{"formula": "CdSe", "sg": "Fm-3m", "case": "started as Pmmn", "measured": "CdSe (P63mc): volume 28.05 Å³/atom (diffraction)", "xc": "PBE+D4", "cell volume per atom [A^3/atom]": 23}
{"formula": "Pt3Co2Ni", "sg": "Cmmm", "xc": "DFT (PBEsol)", "cell volume per atom [A^3/atom]": 13}
{"formula": "YGe2SbTe5", "sg": "P3m1", "xc": "HSE06@PBE", "theoretical band gap [eV]": 0.8}
{"formula": "gamma-TiH", "sg": "P42/mmc", "xc": "DFT (PBEsol)", "length of lattice vector a [angstrom]": 2.916, "c-axis lattice parameter [angstrom]": 4.553, "density ρ [g/cm³]": 4.192, "average nearest-neighbor distance ⟨dNN⟩ [angstrom]": 1.850}
{"formula": "NbSi5C6", "sg": "P3m1", "case": "+1.6% biaxial strain in the (0001) plane", "xc": "DFT (PBEsol)", "length of lattice vector a [angstrom]": 3.166, "c-axis lattice parameter [angstrom]": 15.57, "density ρ [g/cm³]": 3.753, "average nearest-neighbor distance ⟨dNN⟩ [angstrom]": 1.919, "d_min(Si–first shell) [angstrom]": 1.894, "distance from Si to its farthest first-shell neighbor [angstrom]": 1.926}
{"formula": "In2SeS", "sg": "P-3m1", "case": "+1% biaxial strain in the (0001) plane", "xc": "PBEsol+D3(BJ)", "directional harmonic mean hole mass ⟨1/mh*⟩⁻¹ [m₀]": 0.129, "energy difference ΔE with respect to the unstrained lattice [meV atom⁻¹]": 1.644, "average in-plane normal stress (+ tensile, − compressive) [GPa]": 0.798}
{"formula": "rutile SnO2", "sg": "P42/mnm", "measured": "formation enthalpy -138.8 kcal/mol (rutile)", "xc": "r2SCAN meta-GGA", "formation energy [eV atom⁻¹]": -1.9}
{"formula": "SnSi3Ge4", "sg": "P3m1", "xc": "r2SCAN meta-GGA", "remark": "doubtful: it includes the strain energy of another functional's geometry", "formation energy [eV atom⁻¹]": 0.1}
{"formula": "AuSi2N3", "sg": "Cmc21", "case": "+2.4% biaxial strain in the (100) plane, other dimensions held", "xc": "DFT (PBEsol)", "me* [m₀]": 0.98}
{"formula": "tetragonal Sr3Ru2O7", "measured": "a = 3.89, c = 20.732 Å (body-centred tetragonal, n=2 Ruddlesden-Popper, single crystal)", "xc": "DFT (PBE)", "length of lattice vector a [angstrom]": 3.972, "c-axis lattice parameter [angstrom]": 20.47, "density ρ [g/cm³]": 5.934, "average nearest-neighbor distance ⟨dNN⟩ [angstrom]": 2.138, "d_min(Sr–first shell) [angstrom]": 2.460, "distance from Sr to its farthest first-shell neighbor [angstrom]": 2.819}
{"formula": "Rb4CrPtF12", "sg": "R-3m", "xc": "DFT (PBEsol)", "remark": "doubtful: it includes the strain energy of another functional's geometry", "formation energy [eV atom⁻¹]": -2.5}
{"formula": "hexagonal close-packed La", "xc": "DFT (PBEsol)", "DOS near EF (about ±0.2 eV) [states/eV per atom]": 2.043, "mean carrier speed at the Fermi energy [10⁵ m/s]": 3.238}
{"formula": "CoNi4Cu5", "sg": "P-6m2", "case": "at 5 GPa", "xc": "DFT (PBEsol)", "total magnetic moment per atom [μ_B/atom]": 0.2}
{"formula": "CaSnNCl", "sg": "R3m", "xc": "DFT (PBEsol)", "theoretical band gap [eV]": 1.7}
{"formula": "RuCo", "sg": "P3m1", "case": "+2% biaxial strain in the (0001) plane", "xc": "MACE-MPA-0 (machine-learned potential)", "energy difference ΔE with respect to the unstrained lattice [meV atom⁻¹]": 15.61, "average in-plane normal stress (+ tensile, − compressive) [GPa]": 9.628}
{"formula": "HfZrTi2S8", "sg": "C2/m", "xc": "r2SCAN meta-GGA", "formation energy [eV atom⁻¹]": -1.6}
{"formula": "Fe5CuSe6", "sg": "R-3", "case": "+1.5% biaxial strain in the (0001) plane, other dimensions held", "xc": "DFT (PBE)", "total magnetic moment per atom [μ_B/atom]": 0.9}
{"formula": "Sb2Se2Te", "sg": "R-3m", "case": "+3% biaxial strain in the (0001) plane", "measured": "unstrained Sb2Se2Te (R3m): volume 28.79 Å³/atom (diffraction)", "xc": "PET-OMAD-S+D3(BJ) (machine-learned potential)", "cell volume per atom [A^3/atom]": 27}
{"formula": "ZnSiN2", "sg": "P3m1", "case": "at 6 GPa", "xc": "DFT (PBE)", "softest optical mode frequency at q = 0 (negative if unstable) [cm⁻¹]": 160.3}
{"formula": "Ag5AuSn2", "sg": "Amm2", "xc": "DFT (PBEsol)", "cell volume per atom [A^3/atom]": 18}
{"formula": "NbSi7C8", "sg": "P3m1", "xc": "PET-OMAD-S (machine-learned potential)", "formation energy [eV atom⁻¹]": -0.2}
{"formula": "LiAgS", "sg": "F-43m", "xc": "PBE+D3(BJ)", "cell volume per atom [A^3/atom]": 17}
{"formula": "SrZrO3", "sg": "Pm-3m", "case": "at 5 GPa", "xc": "PET-MAD-S 1.6 (machine-learned potential)", "softest optical mode frequency at q = 0 (negative if unstable) [cm⁻¹]": -62.56}
{"formula": "PAsO4", "sg": "Pnma", "case": "-3% biaxial strain in the (100) plane, other dimensions held", "xc": "r²SCAN+D3(BJ)", "average nearest-neighbor distance ⟨dNN⟩ [angstrom]": 1.570, "d_min(P–first shell) [angstrom]": 1.479, "distance from P to its farthest first-shell neighbor [angstrom]": 1.562}
{"formula": "CdZnO2", "sg": "P3m1", "xc": "DFT (PBE)", "cell volume per atom [A^3/atom]": 14}
{"formula": "ZrSi3C2Ge2", "sg": "Pm", "xc": "PET-OMat-S (machine-learned potential)", "cell volume per atom [A^3/atom]": 15}
{"formula": "TiSiC2", "sg": "P63mc", "case": "-1.5% biaxial strain in the (0001) plane", "xc": "DFT (PBE)", "strain along the (0001) plane normal [%]": 1.296}
{"formula": "WS2", "case": "nanosheet", "xc": "DFT (PBE)", "IP [eV]": 5.7}
{"formula": "W5Mo2", "sg": "C2/m", "case": "-1.6% biaxial strain in the (010) plane", "xc": "EAM (force field)", "energy difference ΔE with respect to the unstrained lattice [meV atom⁻¹]": 14.11, "average in-plane normal stress (+ tensile, − compressive) [GPa]": -9.165}
{"formula": "β-CdP2", "xc": "PET-OMat-S (machine-learned potential)", "formation energy [eV atom⁻¹]": -0.1}
{"formula": "Ga2AlAs3", "sg": "P3m1", "xc": "HSE06@PBE", "theoretical lowest direct bandgap [eV]": 1.232}
{"formula": "Ag3Au", "sg": "Pm-3m", "case": "on the lattice of Ag3In", "xc": "DFT (PBE)", "softest optical mode frequency at q = 0 (negative if unstable) [cm⁻¹]": 76.70}